Calculated properties

X2-Sc2SiO5 (C2/c), (11-1) surface by DFT (r2SCAN) → surface formation energy 1.2 J/m2
Be2GeSiN4 (Pc), (010) surface by DFT (r2SCAN) → VBM depth below vacuum 5.7 eV
magnesium molybdate (MgMoO4) (Cmcm) by hybrid DFT (HSE06) → calculated minimum direct energy gap 5.48 eV [measured: MgMoO4 (C2/m): band gap = 4.97 eV (single crystal, optical absorption edge)]
GeIrO4 (Cmmm) by hybrid DFT (HSE06) (remark: the magnetic order is undecided) → highest magnetic moment on any atom 0.48 μ_B, saturation magnetisation μ_0M_s 0.00 T
Bi2ClLaO4 (P4/mmm) by DFT (r2SCAN) → modulus of rigidity (G) 31 GPa, elastic modulus (E) 81 GPa
CdLi2Se2 (P42/nmc) by the study of doping limits (r2SCAN+rVV10, against HSE06's band edges) → p-type dopability limit above the valence band edge 0.97 eV, CBM energy minus n-type Fermi-level pinning energy 0.41 eV, doping limit (lesser of n-type and p-type) 0.41 eV
BrHfIN2Zr (Pm) by hybrid DFT (HSE06) → calculated minimum direct energy gap 2.78 eV
Ag2S2SnTe2Zn (Fmm2) by r2SCAN+rVV10 → calculated electronic band gap 0.0 eV
C4NbTaTi2 (P63mc) by DFT (r2SCAN) → volume 11 Å3/atom
KLaO4V (P4/nmm) by DFT (r2SCAN) → crystallographic density D_x 5.02 g/cm3, signed distance to the hull of all other phases (positive above) 30 meV per atom, E_coh 5.94 eV atom⁻¹
Lu2Os (I4/mmm) by DFT (r2SCAN) → bulk modulus K 76 GPa
Au2Co18Cu8IrNi14 (R-3m) by DFT (r2SCAN) → calculated electronic band gap 0.0 eV
MnRu2TiV4 (P4/mmm) by DFT (r2SCAN) → crystallographic density D_x 7.81 g/cm3, signed distance to the hull of all other phases (positive above) 37 meV per atom, E_coh 5.28 eV atom⁻¹, total DOS at the Fermi energy 0.47 per eV per atom
Al6MoW2Zn3 (P21/m) by r2SCAN+rVV10 → formation enthalpy -0.2 eV atom⁻¹
N3NbTa2(11-20) (P-62m) by learned potential, on a structure that it relaxed and DFT didn't → adsorption energy of CO predicted by a machine-learned interatomic potential on its own optimized structure, with no DFT optimization -2.07 eV
PaV2Si2C (P4/mmm), (001) surface by DFT (r2SCAN) → workfunction 3.1 eV